First-principles data

We ran DFT-PBE on KBiHf$_{2}$O$_{6}$ [Amm2] (+0.8% biaxial strain in the (001) plane) and found that its calculated smallest direct gap is 3.775 eV. When perovskite KTO (+1% biaxial strain in the (001) plane) is calculated with rSCAN, the calculated smallest direct gap is 3.184 eV. Measurements on unstrained KTaO3 (Pm-3m) find a smallest direct gap of 4.15 eV (295 K, spectroscopic ellipsometry).